DFT results

formula; symmetry; case; theory; theoretical band gap [eV]; experiment
CdInAlO4(11-20) surface; R3m; 5.0 Å film; HSE06 hybrid DFT; 2.19; -
ordered Sr0.25Ca0.75Si2; C222; -; SCAN; 0.00; -
rhombohedral CdSnO3(11-20) surface; -; 5.5 Å film; PBE0; 3.47; bulk CdSnO3 (ilmenite, R-3): band gap = 3.07 eV
Sb2SeTe2; Cm; -; HSE06 hybrid DFT; 0.37; Sb2SeTe2 (R-3m): band gap = 0.34 eV (296 K, optical transmission)